Calculated properties

Formula, Space group, System, Theory, Remark, Volume [Å³/atom], experiment
rhombohedral IrV₂C, R3m, +1% axial strain in the [11-20] direction, PET-OMat-S (machine-learned potential), -, 11.7, -
orthorhombic Cd₂STe, Pmn2₁, at 1.5 gigapascals, r2SCAN+D3(BJ)+SOC, -, 28.6, -
trigonal Zn₃Ga₃Si₂TaO₁₄, P321, -, r2SCAN+D3(BJ), -, 10.9, -
orthorhombic Al₂Nb, Pmmn, -, r²SCAN, -, 16.9, -
cubic IrNaCs₂F₆, Fm-3m, -, GGA-PBEsol, -, 16.6, -
RhCu5, P2/m, -, SevenNet-l3i5 (machine-learned potential), -, 12.4, -
TiSiO4, I-4, -1.5% biaxial strain in the (001) plane, MACE-MPA-0 (machine-learned potential), -, 18.8, -
tetragonal SnMgBa, P4/nmm, -, GGA-PBEsol, -, 32.0, -
tetragonal BiTlLi₂O₄, I-42m, -, GAM, doubtful: it relaxed to a cell whose proportions differ from the given one's by over 8%, 14.9, -
orthorhombic ZnAgPdPt, Pmmm, -, SCAN, -, 14.8, -
rhombohedral Si₅C₃, R3m, +1% axial strain in the [0001] direction, MACE-MPA-0 (machine-learned potential), -, 12.3, -
Zn2SnGeO6, R3, -, r²SCAN, -, 10.6, -
Sr3CaBr8, I4/mmm, -, r²SCAN, -, 32.9, -
cubic Rh₄TiHf₃Sb₄, P-43m, -, HSE, -, 19.9, -
hexagonal copper aluminum sulfide, P6₃/mmc, -1.2% axial strain in the [11-20] direction, GGA-PBEsol, -, 18.1, unstrained CuAlS2 (I-42d): volume 18.38 Å³/atom (diffraction)
YAuZnIn, F-43m, -, r²SCAN, -, 20.4, -